Compound & Symmetry & System & Theory & Remark & Result & expt. \\
\hline
L12 Ni3Fe & Pm-3m & +3% biaxial strain in the (111) plane & MACE-MPA-0 (machine-learned potential) & - & ΔE vs. the undeformed cell 23.93 meV/atom; average in-plane stress (tensile positive) 10.67 GPa & - \\
BAl$_{3}$As$_{2}$P$_{2}$ & Pm, no. 6 & - & DFT-r2SCAN & - & average of the 4 shortest interatomic distances from the B site 2.113 Å & - \\
Zn$_{2}$CaSi$_{2}$ & I4/mmm, no. 139 & - & DFT-HSE06 & - & density of states within about 0.2 eV of the Fermi energy 0.140 states/eV per atom & - \\
SnSb$_{2}$O$_{6}$ & C2/c, no. 15 & - & DFT-r2SCAN & doubtful: two programs disagree under PBEsol & shortest O–X distance (X in the first shell) 1.908 Å & - \\
Mn2Pt5Co & P3m1 & - & PBEsol+DMFT & - & largest persistent d-electron local moment in the paramagnet 3.761 Bohr magnetons; highest instantaneous on-site magnetic moment of the d electrons 3.893 Bohr magnetons & - \\
In$_{2}$Ni$_{2}$Rh$_{4}$BC & I4/mmm, no. 139 & - & DFT-r2SCAN & - & density of states within about 0.2 eV of the Fermi energy 0.446 states/eV per atom & - \\
SnCa$_{2}$O$_{4}$ & Pbam, no. 55 & +3% biaxial strain parallel to (001) & DFT-HSE06 & - & V/N 13.7 Å³/atom & unstrained SnCa2O4 (Pbam): volume 13.02 Å³/atom (diffraction) \\
Bi$_{2}$FeCoO$_{8}$ & Cmmm, no. 65 & - & DFT-PBEsol & - & V/N 11.7 Å³/atom & - \\
AlRuZr$_{4}$C$_{2}$ & P$\bar{6}$m2, no. 187 & at a pressure of 8 GPa & DFT-r2SCAN & - & computed bandgap energy 0.00 eV & - \\
InCu$_{2}$BSe$_{4}$ & C2, no. 5 & - & optPBE-vdW & - & lowest photon energy hν with α ≥ 10 μm⁻¹ 1.649 eV; R(589 nm) 36.99 %; index of refraction at 589 nm 3.278; k at 589 nm 1.583; index of refraction at 193 nm 1.967; k at 193 nm 2.007 & - \\
CuSi & P6$_{3}$/mmc, no. 194 & - & PBEsol+D3(BJ) & - & formation energy from the elements 0.45 eV/atom & - \\
BiAg$_{3}$Rb$_{2}$KSb & R3m, no. 160 & - & DFT-PBEsol & - & m$_{h}$* (harmonic average over directions) 0.695 m_e; arithmetic mean of the Voigt and Reuss shear moduli 7.69 GPa; Hill Young's modulus E$_{H}$ 20.34 GPa; stiffness matrix element C11 32.90 GPa; stiffness matrix element C12 11.90 GPa & - \\
Zr2S & P63/mmc & at 5 GPa & GFN1-xTB (tight binding) & - & V/N 22.4 Å³/atom & - \\
InPd$_{2}$RuMg$_{3}$Ge$_{2}$ & Amm2, no. 38 & - & PET-MAD-S 1.6 (machine-learned potential) & - & V/N 16.7 Å³/atom & - \\
V$_{3}$CP & Cmcm, no. 63 & +0.5% biaxial strain parallel to (001) & DFT-r2SCAN & - & d$_{max}$ from V to its first coordination shell 2.077 Å; ε$_{zz}$ (z normal to the (001) plane) -0.405 % & - \\
Pt$_{3}$MoTi$_{4}$ & P4/mmm, no. 123 & - & LAK & - & density of states within about 0.2 eV of the Fermi energy 0.954 states/eV per atom & - \\